Calculations on C30H18 (C2/c) (at a pressure of 6 GPa) with r²SCAN+D3(BJ) yield a V/N of 8.1 Å³/atom. As measured, C30H18 (C2/c) at ambient pressure has a volume of 10.65 Å³/atom (296 K, diffraction).
With hybrid DFT (HSE06), we obtain for CsSbH (C2/m) a V/N of 36.0 Å³/atom.